Simulation summary

| Formula | Space group | Case | Theory | Result | lab value |
|---|---|---|---|---|---|
| rock-salt NaBr | Fm3̄m | - | PBEsol | density ρ 3.277 g/cm^3; average nearest-neighbour interatomic distance 2.965 Å; a-axis length 5.930 Å; average Na-site bond length (6 nearest neighbors) 2.965 Å | density 3.2 g/cm³ (NaCl structure), a = 5.96 Å (rock-salt (B1), 298 K) |
| tetragonal ordered Cd₀.₅Zn₀.₅Te | P4̄m2 | - | PBEsol | density ρ 5.803 g/cm^3; average nearest-neighbour interatomic distance 2.685 Å; a-axis length 4.426 Å; unit-cell edge length c 6.324 Å; average Te-site bond length (4 nearest neighbors) 2.722 Å | - |
| tetragonal TaScO₄ | I4̄m2 | - | PBEsol | density ρ 6.117 g/cm^3; average nearest-neighbour interatomic distance 1.991 Å; a-axis length 3.925 Å; unit-cell edge length c 10.22 Å; average Sc-site bond length (4 nearest neighbors) 2.047 Å | - |
| orthorhombic Mg₄H₃F₅ | Imm2 | - | PBEsol | density ρ 2.536 g/cm^3; average nearest-neighbour interatomic distance 1.961 Å; a-axis length 6.083 Å; unit-cell parameter b 6.564 Å; unit-cell edge length c 6.402 Å; average distance between F and its 3 nearest neighbours 1.993 Å | - |
| rhombohedral CaGeO₃ | R3̄c | - | r2SCAN | density ρ 3.700 g/cm^3; average nearest-neighbour interatomic distance 1.834 Å; a-axis length 5.555 Å; unit-cell edge length c 16.19 Å; average Ge-site bond length (3 nearest neighbors) 1.704 Å | CaGeO3 (perovskite, Pnma): density 5.17 g/cm³ |
| ScAlN2 | R3m | - | PBEsol | density ρ 3.359 g/cm^3; average nearest-neighbour interatomic distance 1.948 Å; a-axis length 3.250 Å; unit-cell edge length c 16.20 Å; average Al-site bond length (4 nearest neighbors) 1.950 Å | - |
| ilmenite-type MgSnO3 | R-3 | - | PBEsol | density ρ 5.592 g/cm^3; average nearest-neighbour interatomic distance 2.045 Å; a-axis length 5.279 Å; unit-cell edge length c 14.10 Å; average distance between Sn and its 6 nearest neighbours 2.090 Å | a = 5.234 Å (rhombohedral) |
| rhombohedral ordered RuGe₀.₂₅Si₀.₇₅ | R3 | - | PBEsol | density ρ 8.823 g/cm^3; average nearest-neighbour interatomic distance 2.396 Å; a-axis length 6.658 Å; unit-cell edge length c 8.254 Å; average Ru-site bond length (13 nearest neighbors) 2.704 Å | - |
| cubic Tl₂SiF₆ | Fm3̄m | - | r2SCAN | density ρ 6.133 g/cm^3; average nearest-neighbour interatomic distance 1.992 Å; a-axis length 8.418 Å; average Tl-site bond length (12 nearest neighbors) 3.003 Å | density 5.72 g/cm³, a = 8.475 Å (single crystal, 100 K, single-crystal X-ray diffraction) |
| AlBN2 | P-4m2 | - | PBEsol | density ρ 3.389 g/cm^3; average nearest-neighbour interatomic distance 1.693 Å; average distance between B and its 4 nearest neighbours 1.643 Å; average distance between Al and its 4 nearest neighbours 1.842 Å | - |
| bcc Na | - | biaxial ε∥ = -0.5%, (110) plane | PBEsol | density ρ 1.056 g/cm^3; strain perpendicular to the (110) plane 0.580 % | unstrained Na (β, bcc, Im-3m): density 0.97 g/cm³ (293 K) |
| Al2Ir | P4/mmm | - | PBEsol | density ρ 8.078 g/cm^3; average nearest-neighbour interatomic distance 2.545 Å; a-axis length 4.255 Å; unit-cell edge length c 2.796 Å; average Ir-site bond length (10 nearest neighbors) 2.595 Å | - |
| tetragonal NiHf₂ | I4/mcm | - | PBEsol | density ρ 13.33 g/cm^3; average nearest-neighbour interatomic distance 2.657 Å; a-axis length 6.349 Å; unit-cell edge length c 5.139 Å; average Hf-site bond length (15 nearest neighbors) 3.093 Å | a = 6.405, c = 5.252 Å |
| 3R-WSe₂ | - | - | rev-vdW-DF2 | density ρ 9.157 g/cm^3; average nearest-neighbour interatomic distance 2.544 Å; a-axis length 3.305 Å; unit-cell edge length c 19.66 Å; average Se-site bond length (3 nearest neighbors) 2.544 Å | WSe2 (2H, P63/mmc): density 9.4 g/cm³ |
| hexagonal MgRu | P6̄m2 | - | PBEsol | density ρ 6.960 g/cm^3; average nearest-neighbour interatomic distance 2.730 Å; a-axis length 2.802 Å; unit-cell edge length c 4.398 Å; average Mg-site bond length (12 nearest neighbors) 2.766 Å | - |
| Ti2In | I4/mmm | - | PBEsol | density ρ 6.452 g/cm^3; average nearest-neighbour interatomic distance 2.847 Å; a-axis length 2.887 Å; unit-cell edge length c 13.00 Å; average In-site bond length (12 nearest neighbors) 2.999 Å | - |
| Hf2CO | P-3m1 | - | PBEsol | density ρ 13.38 g/cm^3; average nearest-neighbour interatomic distance 2.260 Å; a-axis length 3.158 Å; unit-cell edge length c 5.533 Å; average O-site bond length (6 nearest neighbors) 2.350 Å | - |
| rock-salt PbSe | Fm3̄m | - | PBEsol | density ρ 8.358 g/cm^3; average nearest-neighbour interatomic distance 3.052 Å; a-axis length 6.104 Å; average Pb-site bond length (6 nearest neighbors) 3.052 Å | density 8.15 g/cm³ (cubic), a = 6.147 Å (300 K) |
| tetragonal B₂AsN | P4̄m2 | - | PBEsol | density ρ 4.855 g/cm^3; average nearest-neighbour interatomic distance 1.772 Å; average distance between N and its 4 nearest neighbours 1.703 Å; average distance between As and its 4 nearest neighbours 1.980 Å | - |
| hexagonal CdTe | P6₃/mmc | - | r2SCAN | density ρ 6.990 g/cm^3; average nearest-neighbour interatomic distance 3.055 Å; a-axis length 4.311 Å; unit-cell edge length c 7.085 Å; closest interatomic contact involving cadmium 3.055 Å | CdTe (F-43m): density 5.854 g/cm³ (given as specific gravity) |
| double perovskite WCdBa₂O₆ | - | - | PBEsol | density ρ 7.652 g/cm^3; average nearest-neighbour interatomic distance 2.160 Å; a-axis length 8.334 Å; average Cd-site bond length (6 nearest neighbors) 2.245 Å | - |
| tetragonal Pd₂CaSi₂ | I4/mmm | - | PBEsol | density ρ 6.011 g/cm^3; average nearest-neighbour interatomic distance 2.564 Å; a-axis length 4.168 Å; unit-cell edge length c 9.828 Å; average Pd-site bond length (4 nearest neighbors) 2.438 Å | a = 4.22, c = 9.77 Å |
| cubic Na₃SbSe₄ | I4̄3m | biaxial ε∥ = +0.5%, (001) plane | r2SCAN | density ρ 3.983 g/cm^3; average nearest-neighbour interatomic distance 2.713 Å; smallest first-neighbour distance of antimony 2.493 Å; distance from Sb to its farthest first-shell neighbor 2.493 Å; strain perpendicular to the (001) plane -0.418 % | - |
| wurtzite ZnS | P6₃mc | - | PBEsol | density ρ 4.204 g/cm^3; average nearest-neighbour interatomic distance 2.320 Å; a-axis length 3.783 Å; unit-cell edge length c 6.211 Å; average Zn-site bond length (4 nearest neighbors) 2.321 Å | density 4.09 g/cm³ (wurtzite 2H, X-ray density), a = 3.82, c = 6.238 Å (wurtzite) |
| cubic MgCa₃O₄ | Pm3̄m | - | PBEsol | density ρ 3.396 g/cm^3; average nearest-neighbour interatomic distance 2.336 Å; a-axis length 4.672 Å; average distance between Ca and its 6 nearest neighbours 2.336 Å; average distance between Mg and its 6 nearest neighbours 2.336 Å | - |
| tetragonal AgCu₂Ni | P4/mmm | - | PBEsol | density ρ 9.824 g/cm^3; average nearest-neighbour interatomic distance 2.586 Å; a-axis length 3.712 Å; unit-cell edge length c 3.602 Å; average Ag-site bond length (12 nearest neighbors) 2.599 Å | - |
| AlNi | P-3m1 | - | PBEsol | density ρ 5.635 g/cm^3; average nearest-neighbour interatomic distance 2.401 Å; a-axis length 2.717 Å; unit-cell edge length c 7.901 Å; average Al-site bond length (12 nearest neighbors) 2.663 Å | AlNi (B2, Pm-3m): density 5.9 g/cm³ |
| rock-salt PbTe | Fm-3m | - | PBEsol | density ρ 8.318 g/cm^3; average nearest-neighbour interatomic distance 3.221 Å; a-axis length 6.442 Å; average Pb-site bond length (6 nearest neighbors) 3.221 Å | density 8.15 g/cm³ (altaite, 298 K), a = 6.452 Å (300 K) |
| hexagonal SnAuY | P6₃mc | - | PBEsol | density ρ 9.822 g/cm^3; average nearest-neighbour interatomic distance 2.842 Å; a-axis length 4.641 Å; unit-cell edge length c 7.334 Å; average Sn-site bond length (3 nearest neighbors) 2.778 Å | a = 4.636, c = 7.373 Å (diffraction) |
| hexagonal CuRu | P6̄m2 | - | PBEsol | density ρ 10.81 g/cm^3; average nearest-neighbour interatomic distance 2.607 Å; a-axis length 2.607 Å; unit-cell edge length c 4.298 Å; average Cu-site bond length (12 nearest neighbors) 2.615 Å | - |
| TaGa3 | Pm-3m | - | PBEsol | density ρ 10.30 g/cm^3; average nearest-neighbour interatomic distance 2.812 Å; a-axis length 3.977 Å; average Ta-site bond length (12 nearest neighbors) 2.812 Å | - |
| cubic Y₃LaAs₄ | Pm3̄m | - | PBEsol | density ρ 5.854 g/cm^3; average nearest-neighbour interatomic distance 2.924 Å; a-axis length 5.849 Å; average distance between Y and its 6 nearest neighbours 2.924 Å; average distance between La and its 6 nearest neighbours 2.924 Å | - |